DFT results

titanium tin selenide (TiSnSe4) in No. 12, two-dimensional structure, 2 monolayers by LDA (remark: doubtful) -> E_vac − EF 6.04 eV
monoclinic zirconium oxide, Pt_{Zr}, 1 out of 8 by RS-DDH -> computed largest energy gap near the Fermi level 4.134 eV, computed HOMO-LUMO energy gap ΔEHL 4.134 eV [expt.: undoped ZrO2 (P21/c): band gap = 5.5 eV]
rubidium gold oxide (RbAuO) in No. 139 by MACE-MPA-0 (machine-learned potential) -> ΔEf -0.93 eV per atom
ScNi2Zn intermetallic in No. 123 by GGA-PBEsol -> density of states N(E) averaged over approximately EF ± 0.2 eV 0.423 states/eV per atom
Ti3Sn intermetallic in No. 221, Be_{Sn}, 1 out of 8 by GGA-PBEsol -> density of states N(E) averaged over approximately EF ± 0.4 eV 1.385 states/eV per atom
Ga (elemental gallium) in No. 63, (110) surface, 13.1 Å thick film by LDA -> E_vac − EF 4.21 eV [expt.: Ga (Cmce): work function = 4.12 eV (photoelectric)]
platinum tantalum selenide (PtTa2Se6) in No. 12 by r2SCAN+rVV10 -> ΔEf -0.78 eV per atom
MnFe3Co intermetallic in No. 44, (100) surface, 4.8 Å thick film by HSE06 (remark: doubtful: the cells may differ in a second way, such as a distortion that only some of them made, so their differences needn't come from the stated change) -> magnetization M 2.90 μ_B/atom
MgLa2 intermetallic in No. 63, (100) surface, 7.6 Å thick film by v2-sregTM -> E_vac − EF 2.88 eV
LaIr2B2C in I4/mmm, (100) surface, 3.8 Å film by GGA-PBEsol -> surface energy γ 2.28 J/m²
(110) Z-phase NbCrN surface, 10.6 Å thick film by optB88-vdW -> density of states N(E) averaged over approximately EF ± 0.2 eV 0.467 states/eV per atom
Ta4MoCr intermetallic in No. 123 by GGA-PBEsol -> mean atomic volume 16.1 Å^3/atom
Cr4GeC2P in No. 187, Se_{P}, 1 out of 4 by MACE-MPA-0 (machine-learned potential) -> substitutional energy 0.82 eV
Pd2AgSn2 intermetallic in No. 164, (10-10) surface, 11.8 Å thick film by MS-B86bl (remark: doubtful: it includes the strain energy of another functional's geometry) -> surface energy γ 1.17 J/m²
silver tin antimonide (AgSn5Sb4) in No. 139, (100) surface, 9.0 Å thick film by HISS -> computed bandgap 0.00 eV
Ti2IrNiCu2Al2 in No. 115 by r2SCAN+rVV10 -> density of states N(E) averaged over approximately EF ± 0.4 eV 0.535 states/eV per atom
magnesium thallium chloride (MgTl2Cl4) in No. 12, (010) surface, 9.5 Å thick film by HSE06 -> computed bandgap 4.55 eV
vanadium gallium oxide (VGaO2) in No. 166, (11-20) surface, 5.5 Å thick film by GGA-PBEsol -> E_vac − EF 4.28 eV
skippenite (Bi₂Se₂Te) in R-3m, Al substituting for Bi, 1 out of 14 by HSE06 -> computed largest energy gap near the Fermi level 1.468 eV, computed HOMO-LUMO energy gap ΔEHL 1.468 eV [expt.: undoped Bi2Se2Te (alloy, R-3m): band gap = 0.25 eV (ARPES at 10-80 K)]
YHf2N3 in P-3m1, (11-20) surface, 6.5 Å film by r²SCAN -> density of states N(E) averaged over approximately EF ± 0.2 eV 0.384 states/eV per atom
hafnium tantalum selenide (Hf3TaSe8) in No. 164, neutral V_{Se} (site 3 of 4), 36 atoms per supercell, pure elements as reference by HSE06+D3(BJ) (remark: doubtful: it includes the strain energy of another functional's geometry) -> defect formation enthalpy ΔHf 4.51 eV
SrV2O6 (strontium metavanadate) in No. 15, (001) surface, 5.6 Å thick film by HSE06 -> electron affinity 4.91 eV
Ir3Zn intermetallic in No. 139, (100) surface, 7.6 Å thick film by vdW-DF -> E_vac − EF 4.97 eV
Li3Lu3SeS5 in Cm by HSE06 -> θD from the mean sound velocity 294.6 K